r2SCAN+U gives ferrous chromate (FeCrO4) (P2/c) a max. atomic moment of 3.85 μ_B, a Js of 0.00 T and an energy of the lowest non-ferromagnetic order relative to the ferromagnetic state of -4 meV per magnetic atom. Measurements on LiVO(AsO4) (Pnma) find a volume of 11.39 Å³/atom (diffraction). r2SCAN+U predicts that LiVO(AsO4) (Pnma) has a volume of 11.3 A^3/atom. r2SCAN+rVV10 fit to orders gives CsMnFeTe3 (cesium manganese iron telluride) (C2/m) (transition: Néel) a Curie-Weiss temperature from energy mapping of -1561 K. r2SCAN+U predicts that PbMnO3 (Pnma) has a ρ of 8.89 g/cm³, an energy relative to the most stable decomposition products of 127 meV/atom and a N(EF) of 0.29 per eV per atom. r2SCAN+U gives SrFe2O4 (Ima2) a max. atomic moment of 3.66 μ_B, a Js of 0.00 T and an energy of the lowest non-ferromagnetic order relative to the ferromagnetic state of -309.7 meV per magnetic atom. PBE gives Gd2CO (R-3m) a max. atomic moment of 6.86 μ_B, a Js of 2.53 T, a modulus of the electron spin polarization P(EF) of 84 % and an energy of the lowest non-ferromagnetic order relative to the ferromagnetic state of 1 meV per magnetic atom. r2SCAN+rVV10 gives MoSiN2S (P3m1) a ρ of 4.90 g/cm³, an energy relative to the most stable decomposition products of 67 meV/atom and a cohesive energy of the solid of 5.73 eV atom⁻¹. r2SCAN+U predicts that La2CeTe2Br5 (I4/mmm) has a volume of 32.4 A^3/atom. PBE gives Ca3Ni13B2 (calcium nickel boride) (P6/mmm) a ρ of 6.40 g/cm³, an energy relative to the most stable decomposition products of 4 meV/atom, a cohesive energy of the solid of 4.69 eV atom⁻¹ and a N(EF) of 0.74 per eV per atom. r²SCAN predicts that hexagonal holmium sesquioxide (remark: 4f moments left out) has a total magnetic moment per atom of 0.00 μB/atom. r²SCAN gives NaMnCrCl6 (R3) a total magnetic moment per atom of 0.89 μB/atom. r²SCAN gives Y5Hf2C2N5 (R-3m) (no spin) a formation energy from the elements of -1.62 eV atom⁻¹. r2SCAN+rVV10 gives PbGePo2 (R3m) a volume of 32.7 A^3/atom. In the lab, TaSe2 (P63/mmc) shows a volume of 21.75 Å³/atom (diffraction). PBE gives TaSe2 (C2/m) a volume of 25.6 A^3/atom. r²SCAN gives the Zr-Rh-Bi compound ZrRhBi (F-43m) a formation energy from the elements of -0.84 eV atom⁻¹. Experiment gives MgAl2H8 (P-3m1) a formation enthalpy of -80.33 kJ/mol (powder, Calvet microcalorimetry). vdW-DF-cx predicts that magnesium aluminium hydride (MgAl2H8) (P1) has a formation energy from the elements of -0.01 eV atom⁻¹.